We ran r²SCAN on FrF₃ in #19 and found that its formation energy per atom is -1.53 eV atom⁻¹.

When PtSnS in P213 is calculated with r²SCAN, the per-atom electron population of the occupied S(3p) states is 4.6 and the occupied S 3p band centre relative to the VBM is -3.77 eV.

When Sr₃Au₂Ge₄ in #12 is calculated with r²SCAN, the mean Sr Bader volume is 19.8 Å^3, the mean Au Bader volume is 30.7 Å^3 and the mean Ge Bader volume is 26.9 Å^3.

When teepleite (Na₂[B(OH)₄]Cl) is calculated with HSE, the theoretical E_g (direct) is 6.70 eV and the theoretical energy gap including spin-orbit interaction is 6.70 eV.

We ran r²SCAN on Nb₂Fe₃Ga in #194 and found that its maximum spin moment within an atomic sphere is 2.41 μ_B and its energy by which the best altermagnetic configuration is favored over the best non-altermagnetic one is -255 meV per magnetic atom.

When AgTeO₃ in #14 is calculated with r²SCAN, the ⟨q_Bader⟩(Ag) is 0.69 e, the ⟨q_Bader⟩(Te) is 2.89 e and the ⟨q_Bader⟩(O) is -1.19 e.

When C₁₄H₁₂O₅ in #2 is calculated with r2SCAN+rVV10, the C44 is 12.0 GPa, the C55 is 6.3 GPa, the C66 is 13.1 GPa, the C14 is -3.5 GPa, the C15 is -0.5 GPa and the C16 is 3.8 GPa.

When Nb₄Mo₂Al₃C₃ in #15 is calculated with r²SCAN, the V_zz(Mo) is -1.01 ×10²¹ V/m², the (V_xx − V_yy)/V_zz at the Mo site is 0.04, the absolute value of the nuclear quadrupole coupling constant of molybdenum is 0.536 MHz and the highest zero-field quadrupole resonance frequency of the Mo nuclei is 0.161 MHz.

When Ca₂HfNbN₄ in #10 is calculated with r²SCAN, the volume-specific absorption cross-section σ_abs/V of a small sphere in H₂O (400–700 nm) is 5.4 μm²/μm³ and the volume-specific absorption cross-section σ_abs/V of a small sphere in H₂O (700–1350 nm) is 22 μm²/μm³.

When Y₅Si₂Sb in #140 is calculated with r²SCAN, the B_0 is 63 GPa.

We ran r²SCAN on ScAlGe in #62 and found that its real relative permittivity (n² − k²) at 633 nm is 0.27 and its imaginary part of the dielectric constant at a wavelength of 633 nm is 21.

We ran r²SCAN on Sc₃PSe₂ in #71 and found that its B_0 is 90 GPa.

When Te₃Se in #229 is calculated with r2SCAN+rVV10, the unscreened Drude ħω_p is 10.43 eV, the lowest volume plasmon energy E_p is 5.72 eV, the −ε′/ε″ (633 nm) is 9.6, the α_s (opaque sample) is 3 %, the T_vis of a 10 nm film is 27 % and the average interband ε₂ between 800 and 2500 nm is 27.

When CaPaNb2O8 in I-4 is calculated with r2SCAN shifted to the HSE06 gap, the refractive index perpendicular to the c axis at 589 nm is 2.40 and the refractive index n in the crystallographic c direction at λ = 589 nm is 2.28.

When Zr₅Ge₃Si in #193 is calculated with r²SCAN, the unscreened Drude ħω_p is 3.12 eV, the unscreened plasma energy (minimum over polarisation directions) is 2.31 eV, the lowest volume plasmon energy E_p is 17.67 eV, the α_s (opaque sample) is 47 %, the T_vis of a 10 nm film is 23 % and the width of the energy range where the principal components of Re ε differ in sign is 0.00 eV.

When V₂CrCo in #123 is calculated with r²SCAN, the unscreened Drude ħω_p is 4.68 eV, the unscreened plasma energy (minimum over polarisation directions) is 4.49 eV, the lowest volume plasmon energy E_p is 12.71 eV, the α_s (opaque sample) is 40 %, the T_vis of a 10 nm film is 12 % and the width of the energy range where the principal components of Re ε differ in sign is 0.00 eV.

We ran r2SCAN+rVV10 on Bi₂TeSe₂ in #71 and found that its theoretical E_g is 0.48 eV. As measured, Bi2TeSe2 (alloy, R-3m) has a band gap of 0.25 eV (ARPES at 10-80 K).

We ran r²SCAN on BaPdAgAu in #160 and found that its g(E_F) is 0.40 per eV per atom.

We ran r²SCAN on CaAlGe in #187 and found that its average interband ε₂ between 800 and 2500 nm is 15.

We ran r²SCAN on Zr₃CuZn₃ in #44 and found that its plasma frequency ω_p is 3.23 eV, its square root of the mean-square Fermi velocity is 3.43 ×10⁵ m/s, its ρ_0λ product is 17.1 ×10⁻¹⁶ Ω m², its lowest free-carrier plasma energy is 1.96 eV, its Drude plasma energy (maximum over directions) is 4.23 eV and its product of bulk resistivity and mean free path (ρ_0λ) along the optimal axis is 10.3 ×10⁻¹⁶ Ω m².

When Ca₂CuSi in #11 is calculated with r²SCAN, the log-log slope of magnetic moment versus volume is 4.26 and the bulk modulus −V(∂P/∂V) is 40.8 GPa.

When Sr₂Pd₄GaSb₃ in #115 is calculated with r²SCAN, the interband part of Im ε(ω) at a photon energy of 3 eV is 5.0 and the interband part of Im ε(ω) at a photon energy of 5 eV is 6.9.

When ZnCrSnS4 in Imma is calculated with r²SCAN, the g(E_F) is 0.40 per eV per atom.

When MgAu₅Sb in #123 is calculated with r²SCAN, the plasma frequency ω_p is 7.27 eV, the square root of the mean-square Fermi velocity is 10.5 ×10⁵ m/s, the ρ_0λ product is 10.2 ×10⁻¹⁶ Ω m², the lowest free-carrier plasma energy is 7.13 eV, the Drude plasma energy (maximum over directions) is 7.54 eV and the product of bulk resistivity and mean free path (ρ_0λ) along the optimal axis is 9.66 ×10⁻¹⁶ Ω m².

When La6PdGa2 in P-62m is calculated with r²SCAN, the plasma frequency ω_p is 1.76 eV, the square root of the mean-square Fermi velocity is 2.46 ×10⁵ m/s, the ρ_0λ product is 43.0 ×10⁻¹⁶ Ω m², the lowest free-carrier plasma energy is 1.71 eV, the Drude plasma energy (maximum over directions) is 1.79 eV and the product of bulk resistivity and mean free path (ρ_0λ) along the optimal axis is 40.8 ×10⁻¹⁶ Ω m².

We ran r²SCAN on CrAu₈In₂ in #71 and found that its mean Cr Bader volume is 11.4 Å^3, its mean Au Bader volume is 20.3 Å^3 and its mean In Bader volume is 15.2 Å^3.

We ran r²SCAN on Na2YInO4 in P2/m and found that its V/N is 13.1 Å^3/atom.

We ran r²SCAN on BaCaAu₄ in #191 and found that its real relative permittivity (n² − k²) at 633 nm is -1.1 and its imaginary part of the dielectric constant at a wavelength of 633 nm is 13.

We ran r2SCAN+rVV10 on C₁₀H₁₀AgN₃O₅ in #2 and found that its energy spacing of the two uppermost valence bands is 0.01 eV.

We ran r²SCAN on CaRh₂In₂ in #127 and found that its Ca 3d projected DOS at the Fermi level (states/eV per Ca atom) is 0.11, its Rh 4d projected DOS at the Fermi level (states/eV per Rh atom) is 0.35, its In 5s projected DOS at the Fermi level (states/eV per In atom) is 0.026 and its In 5p projected DOS at the Fermi level (states/eV per In atom) is 0.29.

When NaPb₂YBr₈ in #10 is calculated with r2SCAN+rVV10, the ⟨q_Bader⟩(Na) is 0.88 e, the ⟨q_Bader⟩(Pb) is 1.22 e, the ⟨q_Bader⟩(Y) is 2.10 e and the ⟨q_Bader⟩(Br) is -0.68 e.

We ran r2SCAN+U on Sr₃Fe₂TiO₉ in #123 and found that its interband part of Im ε(ω) at a photon energy of 3 eV is 7.2 and its interband part of Im ε(ω) at a photon energy of 5 eV is 3.5.